DFT results

crystal, space group, observed, theory, result
K2CoPdF6, P4/mmm, -, r²SCAN+U, mass per unit volume 4.10 g/cm3; formation energy ΔEcp relative to the most competing phases 9 meV atom⁻¹
Co3H, P6322, -, r2SCAN, formation energy from the elements 0.06 eV atom⁻¹
tetragonal thallium indium selenide, -, volume = 27.90 Å³/atom (diffraction), PBE, atomic volume 29.8 Å³ per atom
SrCaGe, Pnma, volume = 30.77 Å³/atom (diffraction), PBE, atomic volume 31.0 Å³ per atom